First-principles data

We ran MACE-MPA-0 (machine-learned potential) on Y₈Pd (P-62m) (-1.6% biaxial strain in the (0001) plane) and found that its volume per atom is 29.7 A^3/atom.

When Bi₃InS₆ (R3m) is calculated with MACE-MPA-0+D3(BJ) (machine-learned potential), the heat of formation is -0.53 eV atom⁻¹.

We ran PBEsol+DMFT on V₂TiWS₈ (Pmm2) and found that its largest long-lived d-shell local moment in the paramagnetic state is 0.682 μB, its largest instantaneous d-shell magnetic moment is 1.839 μB and its mass enhancement factor is 1.509.

When ZnSbP (R3m) is calculated with DFT-PBEsol, the mass density is 6.079 g/cm3, the mean nearest-neighbour (NN) spacing is 2.589 Å, the unit-cell parameter a is 3.674 Å, the unit-cell parameter c is 15.29 Å and the mean Zn-site bond distance (CN = 13) is 3.183 Å.

When GaAl₄N₅ (I-4) (+2% uniaxial strain along [110]) is calculated with DFT-HSE06, the computed lowest direct band-gap energy E_dir is 4.848 eV.

We ran DFT (LDA) on HfZrSi2 (P4/mmm) (+2% uniaxial strain along [100]) and found that its average DOS within approximately ±0.2 eV of the Fermi level is 0.255 states/eV per atom and its average Fermi velocity is 3.749 10⁵ m/s.

When CoPt₅Zn₄ (P4/mmm) (+0.5% biaxial strain in the (001) plane) is calculated with DFT-r2SCAN, the volume per atom is 14.1 A^3/atom.

When In8Al2N8BiSb (Pm) is calculated with DFT-r2SCAN, the mass density is 6.552 g/cm3, the mean nearest-neighbour (NN) spacing is 2.151 Å, the unit-cell parameter a is 6.307 Å, the lattice parameter b is 3.657 Å, the unit-cell parameter c is 15.69 Å and the lattice angle β of the conventional cell is 97.53 deg.

When In₄GaAsSb₄ (Imm2) is calculated with DFT-r2SCAN, the volume per atom is 32.6 A^3/atom.

We ran DFT-r2SCAN on Pb₄SSeTe₂ (Imma) (Imma order with 62% unlike pairs) and found that its volume per atom is 31.6 A^3/atom.

We ran PET-OMAD-S (machine-learned potential) on CaAuAs (P4/nmm) and found that its volume per atom is 21.3 A^3/atom.

When Mg₂Cu (P-3m1) is calculated with DFT-r2SCAN, the volume per atom is 18.3 A^3/atom. In experiments on Mg2Cu (Fddd), the volume is 18.22 Å³/atom (diffraction).

When Ti3ZrO (Pm-3m) is calculated with MACE-MPA-0 (machine-learned potential), the lowest optical phonon frequency at Γ (imaginary shown as negative) is 129.5 cm-1.

When Y₃PtLi₂ (P-3m1) (on the lattice of Y3PtZn2) is calculated with WC, the average DOS within approximately ±0.2 eV of the Fermi level is 0.637 states/eV per atom.

We ran DFT-HSE06 on La₃Hg₂Sn₄ (C2/m) and found that its computed E_gap is 0.00 eV.

We ran rev-vdW-DF2 on TeO₂F₂ (P4/mmm) and found that its average DOS within approximately ±0.2 eV of the Fermi level is 0.062 states/eV per atom.

We ran HSE12s+SOC on PtPd₂Au (P4/mmm) (+2% biaxial strain in the (001) plane) and found that its average DOS within approximately ±0.2 eV of the Fermi level is 0.849 states/eV per atom, its average Fermi velocity is 3.847 10⁵ m/s and its mean in-plane stress σ∥ (positive = tensile) is 2.000 GPa.

We ran CHGNet 0.3.0 (machine-learned potential) on NiVO4 (Imma) and found that its lowest optical phonon frequency at Γ (imaginary shown as negative) is 89.10 cm-1.

We ran GW (G₀W₀@r2SCAN) on HfZr₂S₆ (P-31m) (on the lattice of HfTi2S6) and found that its computed lowest direct band-gap energy E_dir is 2.135 eV.

We ran HSE12 on Ni₅GaP (P4/mmm) (+1.6% biaxial strain in the (100) plane) and found that its average DOS within approximately ±0.2 eV of the Fermi level is 0.088 states/eV per atom, its total energy per atom referenced to zero strain is 5.092 meV per atom and its mean in-plane stress σ∥ (positive = tensile) is 4.160 GPa.

We ran OFR2 on BaSrSc₄O₈ (F-43m) and found that its computed E_gap is 3.44 eV.

We ran DFT-r2SCAN on Rb₂Al₂BiAsH₂ (Pm) (-0.8% uniaxial strain along [010]) and found that its total energy per atom referenced to zero strain is 0.321 meV per atom and its uniaxial normal stress (compression negative) is -0.464 GPa.

When Pb3CdS2Se2 (R3m) (-2.25% biaxial strain in the (11-20) plane, other dimensions held) is calculated with HSE12s, the computed E_gap is 0.82 eV.

We ran DFT-HSE06 on CaNi₂AlIn (I-4m2) and found that its computed E_gap is 0.00 eV.

When magnesium metagermanate (MgGeO₃) (P2₁/m) (-1.5% uniaxial strain along [010]) is calculated with SCAN0, the computed lowest direct band-gap energy E_dir is 6.542 eV. In the lab, unstrained MgGeO3 (Pbca) shows an optical gap of 5.68 eV (polycrystal, 295 K, diffuse reflectance).

When lithium thioantimonite (Li₃SbS₃) (R-3) (+1% biaxial strain in the (0001) plane) is calculated with DFT (LDA), the harmonic average of the effective mass of holes over crystal directions is 0.914 mₑ.

We ran DFT-r2SCAN on orthorhombic MnCoSi (Pnma) (+1% uniaxial strain along [010]) and found that its net magnetic moment μ is 1.32 Bohr magnetons per atom.

We ran DFT-HSE06 on Cs₃K₃Bi₂ (P3m1) (on the lattice of Cs3Rb3Bi2) and found that its computed lowest direct band-gap energy E_dir is 0.400 eV.

When K₂SnAs₂ (Ibam) is calculated with PET-MAD-S 1.6 (machine-learned potential) (remark: without LO-TO splitting), the ω_max(Γ) is 230 cm-1.

When YZr₂Au₃ (P4/mmm) is calculated with optB88-vdW, the average DOS within approximately ±0.2 eV of the Fermi level is 1.106 states/eV per atom.

We ran DFT-r2SCAN on chalcopyrite copper aluminum sulfide (-1% biaxial strain in the (110) plane) and found that its unit-cell parameter a is 5.289 Å, its unit-cell parameter c is 10.36 Å, its mass density is 3.545 g/cm3, its mean nearest-neighbour (NN) spacing is 2.261 Å, its shortest Cu nearest-neighbour distance is 2.294 Å and its longest Cu–neighbour distance in the first coordination sphere is 2.299 Å. When unstrained CuAlS2 (chalcopyrite, I-42d) is measured, a = 5.333, c = 10.435 Å (single crystal, X-ray powder diffraction) and the density is 3.47 g/cm³.

When Ca8Zn6CdSn (Cmmm) is calculated with DFT-PBEsol, the heat of formation is -0.29 eV atom⁻¹.